Computed values

MoWO$_{6}$ (P4/mmm) by r²SCAN (remark: doubtful) -> CBM effective mass 0.24 m₀
Zr$_{3}$NbC$_{4}$ (Pm$\bar{3}$m) by PW91 -> density of states within about 0.2 eV of the Fermi energy 0.228 states/eV per atom
SnMgSe2 (R-3m) by GGA-PBE -> lowest optical-branch frequency at the BZ center (negative for an imaginary mode) 63.80 cm⁻¹
AlN, nanosheet, +1.6% biaxial strain in its plane by rev-vdW-DF2 (remark: without LO-TO splitting) -> ω$_{max}$(Γ) 802 cm⁻¹
Si$_{7}$C$_{3}$Ge$_{4}$ (Imm2), at 5 GPa by DFT-LDA -> density of states within about 0.4 eV of the Fermi energy 0.112 states/eV per atom
PbSrTi$_{2}$O$_{6}$ (P4mm), on the lattice of BaSrTi2O6 by GGA-PBE (remark: without LO-TO splitting) -> ω$_{max}$(Γ) 778 cm⁻¹
HfO2 (P42/nmc), +1% biaxial strain in the (001) plane by GGA-PBE (remark: without LO-TO splitting) -> ω$_{max}$(Γ) 637 cm⁻¹; vs experiment: unstrained HfO2 (P21/c): highest zone-centre phonon = 773 cm⁻¹ (Raman scattering)
Zn$_{2}$SSe (P3m1), -1.2% biaxial strain in the (0001) plane by DFT-LDA -> theoretical band gap E$_{g}$ 1.31 eV